First-principles data

According to r²SCAN, Ca$_{2}$TiSnO$_{6}$ in P4/mmm (at a pressure of 3 GPa) (remark: doubtful) has a m$_{e}$* of 0.68 m0.
According to MACE-MPA-0 (machine-learned potential), Si$_{7}$C in C2/m (+1.5% biaxial strain parallel to (001)) has an E$_{strain}$ of 3.829 meV/atom and a mean in-plane stress (negative in compression) of 2.276 GPa.
At the r2SCAN+rVV10 level, anti-Ruddlesden-Popper Ca$_{4}$P$_{2}$O shows a modulus of rigidity (Hill average) of 49.64 GPa, an E$_{Hill}$ of 119.9 GPa, a C$_{11}$ of 154.4 GPa, a C$_{12}$ of 21.84 GPa and a C$_{13}$ of 32.28 GPa.
According to GGA-PBE, a two-dimensional (2D) nanosheet of CaPb$_{3}$I$_{8}$ (biaxial in-plane strain ε = +1.5%) has a lowest optical phonon frequency at Γ (imaginary shown as negative) of 22.57 1/cm.
At the GGA-PBE level, KYPt$_{2}$P$_{2}$ in Pmm2 shows a density of 7.691 g/cm³, a mean distance to the closest neighbouring atom of 2.611 angstrom, a lattice parameter a of 4.084 angstrom, a b-axis lattice constant of 4.305 angstrom, a unit cell dimension c of 7.125 angstrom and a mean distance between the P site and its first-shell neighbors of 2.338 angstrom.
According to GGA-PBEsol, a two-dimensional (2D) nanosheet of TiSnS$_{2}$Se$_{2}$ (lattice parameters set to TiReS$_{2}$Se$_{2}$ values) has a density of states within about 0.2 eV of the Fermi energy of 0.487 states/eV per atom.
According to PET-MAD-S 1.6 (machine-learned potential), InAlP$_{2}$ in P$\bar{4}$m2 has a V/N of 23 Å³ per atom.
According to optB86b-vdW, K$_{3}$NaTe$_{2}$O$_{6}$ in P$\bar{3}$ (-1.2% biaxial strain parallel to (0001)) has a m$_{e}$* of 1.18 m0.
At the GGA-PBEsol level, FeB-type HfSi in Pnma shows a density of states within about 0.4 eV of the Fermi energy of 0.284 states/eV per atom.
At the r2SCAN+D3(BJ) level, In$_{2}$TeSe in R3m shows a hole effective mass (harmonic mean over directions) of 0.120 m0.
According to LDA, GeSi$_{3}$O$_{8}$ in C2/m (uniaxially strained by +1% along [001]) has a lattice parameter a of 8.382 angstrom, a b-axis lattice constant of 5.443 angstrom, a unit cell dimension c of 4.264 angstrom, a density of 4.864 g/cm³, a mean distance to the closest neighbouring atom of 1.771 angstrom and a min. Si–1NN distance of 1.756 angstrom.
According to r²SCAN, KNbSe3 in R3m (at 3 GPa) has a V/N of 26 Å³ per atom.
At the GGA-PBE level, Sc$_{5}$BN$_{6}$ in R32 (remark: doubtful: it includes the strain energy of another functional's geometry) shows a ΔE$_{f}$ of -1.5 eV per atom.
At the GGA-PBEsol level, strontium zirconate in Cmcm (-1.5% biaxial strain parallel to (001)) shows a lattice parameter a of 8.018 angstrom, a b-axis lattice constant of 8.115 angstrom, a unit cell dimension c of 8.308 angstrom, a density of 5.575 g/cm³, a mean distance to the closest neighbouring atom of 2.171 angstrom and a min. Sr–1NN distance of 2.464 angstrom. In the lab, unstrained SrZrO3 (orthorhombic-I perovskite, Pnma) shows a density of 5.46 g/cm³ (298 K, theoretical density).
At the GGA-PBE level, CdZnTe$_{2}$ in I$\bar{4}$2d shows a C$_{33}$ of 53.31 GPa, a C$_{44}$ of 23.44 GPa, a VRH Poisson's ratio of 0.309, a v$_{L}$ (polycrystal) of 3.378 km s⁻¹, a transverse sound velocity v$_{t}$ of the polycrystalline aggregate of 1.776 km s⁻¹ and a Debye temperature from elastic constants of 185.0 K.
According to B3LYP, cinnabar-type cadmium telluride in P3$_{1}$21 has a computed lowest direct bandgap of 1.036 eV. Experiment gives CdTe (F-43m) a band gap of 1.5 eV (bulk).
At the GGA-PBE level, cobalt in Fm$\bar{3}$m (under biaxial strain of +2.4% in the (001) plane, other dimensions fixed) shows a net magnetization of 1.7 μB per atom. Measurements on unstrained Co (fcc, Fm-3m) find a saturation moment per atom of 1.7 μB (approximate value).
At the GGA-PBE level, Pt$_{3}$PdGeSi$_{3}$ in Pm (under biaxial strain of -1.5% in the (100) plane, other dimensions fixed) shows a density of states within about 0.2 eV of the Fermi energy of 0.243 states/eV per atom, an E$_{strain}$ of 8.458 meV/atom and a mean in-plane stress (negative in compression) of -5.825 GPa.
According to GGA-PBE, Bi$_{2}$NiAlO$_{6}$ in P4/mmm has a ΔE$_{f}$ of -1.4 eV per atom.
According to GGA-PBEsol, NbSi$_{7}$C$_{8}$ in P3m1 (+1.5% biaxial strain parallel to (0001)) (remark: doubtful: the average over energy may be far from the value at the Fermi level itself, and can even change the other way) has a density of states within about 0.4 eV of the Fermi energy of 0.127 states/eV per atom.
According to GGA-PBEsol, Ba2TiTe4 in I4/mmm has a density of 5.734 g/cm³, a mean distance to the closest neighbouring atom of 2.908 angstrom, a lattice parameter a of 5.266 angstrom, a unit cell dimension c of 17.40 angstrom and an average nearest-neighbor distance at the 6-coordinate Ti site of 2.708 angstrom.
At the GGA-PBE level, ZrVC$_{2}$ in C2/m (uniaxially strained by -0.8% along [100]) shows a density of states within about 0.2 eV of the Fermi energy of 0.457 states/eV per atom, an E$_{strain}$ of 0.762 meV/atom and a uniaxial stress (tension positive) of -2.551 GPa.
According to GGA-PBEsol, TlGaF$_{4}$ in I$\bar{4}$m2 has a B$_{0}$ of 24 GPa.
According to GGA-PBEsol, Ni$_{3}$Pd in P$\bar{6}$m2 has a net magnetization of 0.6 μB per atom. Experimentally, Ni0.75Pd0.25 (alloy, Fm-3m) has a saturation moment per atom of 0.59 μB.
At the SevenNet-l3i5 (machine-learned potential) level, hexagonal delafossite ScCuO$_{2}$ (at a pressure of 3 GPa) shows a V/N of 13 Å³ per atom. In experiments on ScCuO2 (P63/mmc) at ambient pressure, the volume is 12.74 Å³/atom (290 K, diffraction).
At the PW91 level, a two-dimensional (2D) nanosheet of tantalum disulfide (lattice parameters set to TaSe$_{2}$ values) shows a work function φ of 6.1 eV.
According to GGA-PBE, B2 TiAu has a density of states within about 0.2 eV of the Fermi energy of 1.815 states/eV per atom and a ⟨v$_{F}$⟩ of 2.540 10⁵ m/s.
According to GGA-PBE, HfZrTi$_{2}$W$_{8}$ in P3m1 (+1.2% biaxial strain parallel to (0001)) has a lattice parameter a of 5.447 angstrom, a unit cell dimension c of 8.523 angstrom, a density of 13.92 g/cm³, a mean distance to the closest neighbouring atom of 2.783 angstrom, a min. Hf–1NN distance of 3.114 angstrom and a maximum distance from Hf to its first-shell neighbors of 3.323 angstrom.
At the GGA-PBEsol level, HfTi2SiO8 in Pmmm shows a ΔE$_{f}$ of -3.1 eV per atom.
According to PET-OMAD-S (machine-learned potential), TiTaRu$_{2}$ in Fm$\bar{3}$m has a modulus of rigidity (Hill average) of 76.67 GPa, an E$_{Hill}$ of 207.1 GPa, a C$_{11}$ of 316.3 GPa, a C$_{12}$ of 188.9 GPa, a C$_{44}$ of 86.78 GPa and a VRH Poisson's ratio of 0.351.
At the GGA-PBEsol level, Ca$_{6}$AuSiN$_{2}$ in Fm$\bar{3}$m (lattice parameters set to Ca$_{6}$SiGeN$_{2}$ values) shows a B$_{0}$ of 62 GPa.
According to GGA-PBE, Ge2SeTe in R-3m has a V/N of 26 Å³ per atom.